Computed values

wurtzite InN (P63mc), -1.5% biaxial strain in the (0001) plane / GGA-PBE (remark: without LO-TO splitting) / highest phonon wavenumber at q = 0 (without LO–TO splitting): 555 cm^-1 [lab value: InN (F-43m): highest zone-centre phonon 457 cm⁻¹ (film, Raman scattering)]
Cu2ScGaO4 (P-3m1) / SevenNet-0 (machine-learned potential) (remark: without LO-TO splitting) / highest phonon wavenumber at q = 0 (without LO–TO splitting): 702 cm^-1
anatase HfO₂ / GGA-PBEsol (remark: without LO-TO splitting) / highest phonon wavenumber at q = 0 (without LO–TO splitting): 660 cm^-1 [lab value: HfO2 (monoclinic, P21/c): highest zone-centre phonon 774 cm⁻¹ (highest Raman-active mode, Raman spectroscopy)]
ordered In₀.₇₅Ga₀.₂₅As₀.₂₅Sb₀.₇₅ (Pmm2, #25) / GGA-PBEsol (remark: without LO-TO splitting) / highest phonon wavenumber at q = 0 (without LO–TO splitting): 208 cm^-1
SrS (Fm-3m), on the lattice of SrSe / revPBE (remark: without LO-TO splitting) / highest phonon wavenumber at q = 0 (without LO–TO splitting): 115 cm^-1 [lab value: unstrained SrS (NaCl type, Fm-3m): zone-centre TO phonon 194 cm⁻¹]
RbKCl2 (P4/mmm), +1% uniaxial strain along [100] / r²SCAN (remark: without LO-TO splitting) / highest phonon wavenumber at q = 0 (without LO–TO splitting): 148 cm^-1
Sr2PbO3 (Immm) / SevenNet-0 (machine-learned potential) (remark: without LO-TO splitting) / highest phonon wavenumber at q = 0 (without LO–TO splitting): 453 cm^-1
AgCsO (Cmcm, #63) / MACE-MPA-0 (machine-learned potential) (remark: without LO-TO splitting) / highest phonon wavenumber at q = 0 (without LO–TO splitting): 489 cm^-1
SnCu₂Au₂Sb (I4mm, #107) / PET-OMat-S (machine-learned potential) (remark: without LO-TO splitting) / highest phonon wavenumber at q = 0 (without LO–TO splitting): 164 cm^-1
2H-InCuO₂ / GGA-PBEsol (remark: without LO-TO splitting) / highest phonon wavenumber at q = 0 (without LO–TO splitting): 710 cm^-1 [lab value: InCuO2 (3-layer polytype, R-3m): highest zone-centre phonon 678 cm⁻¹ (powder, Raman)]
Al₂GaAsSb₂ (P3m1, #156), (0001) plane strained biaxially by -2.25% / GGA-PBE (remark: without LO-TO splitting) / highest phonon wavenumber at q = 0 (without LO–TO splitting): 350 cm^-1
defect chalcopyrite In₂CdTe₄, cell parameters taken from CdGa₂Te₄ / GGA-PBE (remark: without LO-TO splitting) / highest phonon wavenumber at q = 0 (without LO–TO splitting): 179 cm^-1 [lab value: unstrained In2CdTe4 (I-42m): highest zone-centre phonon 169 cm⁻¹ (infrared reflectivity)]
AlGaInSb₃ (P3m1, #156) / PET-OMat-S (machine-learned potential) (remark: without LO-TO splitting) / highest phonon wavenumber at q = 0 (without LO–TO splitting): 302 cm^-1
GaS, 2D sheet, biaxially strained in plane by +3% / CHGNet 0.3.0 (machine-learned potential) (remark: without LO-TO splitting) / highest phonon wavenumber at q = 0 (without LO–TO splitting): 231 cm^-1
ordered Si₁.₅Ge₀.₅C (P3m1, #156) / PET-MAD-S 1.6 (machine-learned potential) (remark: without LO-TO splitting) / highest phonon wavenumber at q = 0 (without LO–TO splitting): 865 cm^-1
ordered In₀.₅Ga₀.₅P (P3m1, #156), (0001) plane strained biaxially by +1.6% / GFN1-xTB (tight binding) (remark: without LO-TO splitting) / highest phonon wavenumber at q = 0 (without LO–TO splitting): 333 cm^-1 [lab value: unstrained In0.5Ga0.5P (alloy, F-43m): highest zone-centre phonon 372 cm⁻¹ (infrared transmission)]
CdI₂, 2D sheet / GGA-PBEsol (remark: without LO-TO splitting) / highest phonon wavenumber at q = 0 (without LO–TO splitting): 147 cm^-1
2H-SiC, -1% strain applied along the [112̄0] axis / EDIP (force field) (remark: without LO-TO splitting) / highest phonon wavenumber at q = 0 (without LO–TO splitting): 1099 cm^-1 [lab value: unstrained SiC (3C (zinc blende), F-43m): highest zone-centre phonon 797.5 cm⁻¹ (292 K, FTIR reflectance)]
CoAuLa₂Sb₄ (P4̄m2, #115) / PET-OMat-S (machine-learned potential) (remark: without LO-TO splitting) / highest phonon wavenumber at q = 0 (without LO–TO splitting): 160 cm^-1
MgGe₂ZrO₅ (P3m1, #156), (0001) plane strained biaxially by +0.75% / rVV10 (remark: without LO-TO splitting) / highest phonon wavenumber at q = 0 (without LO–TO splitting): 650 cm^-1
NiPdSi (F4̄3m, #216) / DFT-LDA (remark: without LO-TO splitting) / highest phonon wavenumber at q = 0 (without LO–TO splitting): 300 cm^-1
AlGa₅N₆ (Cm, #8) / PET-OMAD-S (machine-learned potential) (remark: without LO-TO splitting) / highest phonon wavenumber at q = 0 (without LO–TO splitting): 713 cm^-1
CuAgCl₂ (R3m, #160), under 1.5 GPa pressure / GFN1-xTB (tight binding) (remark: without LO-TO splitting) / highest phonon wavenumber at q = 0 (without LO–TO splitting): 272 cm^-1
NiRhRu₂ (Pmmm, #47) / PET-OMat-S (machine-learned potential) (remark: without LO-TO splitting) / highest phonon wavenumber at q = 0 (without LO–TO splitting): 221 cm^-1
Pt₂Si (I4/mmm, #139), +3.6% biaxial (110) strain at constant perpendicular cell length / MACE-MPA-0 (machine-learned potential) (remark: doubtful; without LO-TO splitting) / highest phonon wavenumber at q = 0 (without LO–TO splitting): 261 cm^-1
Cd2SSe (P63mc) / PET-MAD-S 1.6 (machine-learned potential) (remark: without LO-TO splitting) / highest phonon wavenumber at q = 0 (without LO–TO splitting): 283 cm^-1
Ag2AlInTe4 (I-4) / PET-OMat-S (machine-learned potential) (remark: without LO-TO splitting) / highest phonon wavenumber at q = 0 (without LO–TO splitting): 286 cm^-1
Al2SeS, sheet, on the lattice of Ga2SeS / GGA-PBEsol (remark: without LO-TO splitting) / highest phonon wavenumber at q = 0 (without LO–TO splitting): 469 cm^-1
NiPd₃Si₈ (Cmmm, #65) / SevenNet-l3i5 (machine-learned potential) (remark: without LO-TO splitting) / highest phonon wavenumber at q = 0 (without LO–TO splitting): 326 cm^-1
ordered InGa₀.₅Al₀.₅O₃ (R3, #146) / PBE+D3 (remark: without LO-TO splitting) / highest phonon wavenumber at q = 0 (without LO–TO splitting): 641 cm^-1
InScO₃ (R3c, #161), under 9 GPa pressure / GGA-PBEsol (remark: without LO-TO splitting) / highest phonon wavenumber at q = 0 (without LO–TO splitting): 667 cm^-1
LuLaSi₂O₇ (C2, #5) / SevenNet-0 (machine-learned potential) (remark: without LO-TO splitting) / highest phonon wavenumber at q = 0 (without LO–TO splitting): 958 cm^-1